Calculated properties

With PBEsol, we obtain for Nb2Ta3TiC3 [P3m1, #156] a DOS near E_F (about ±0.2 eV) of 0.540 states/eV per atom.
With LDA, we obtain for ilmenite TiNiO3 [R-3, #148] (+4.5% [1-100] uniaxial strain, lateral dimensions fixed) (remark: not the ground state) a highest spin moment of any atom of 1.507 μ_B. In the lab, unstrained TiNiO3 (R-3) shows an ordered moment of 2.25 μB (powder, for Ni, neutron diffraction).
Calculations on Al2GaBN4 [I-42m, #121] (P = 6 GPa) with HSE06 yield a calculated direct band gap of 4.387 eV.
With PBEsol, we obtain for AgBSe2 [Cc, #9] (P = 4 GPa) a volume of 18.5 Å³/atom.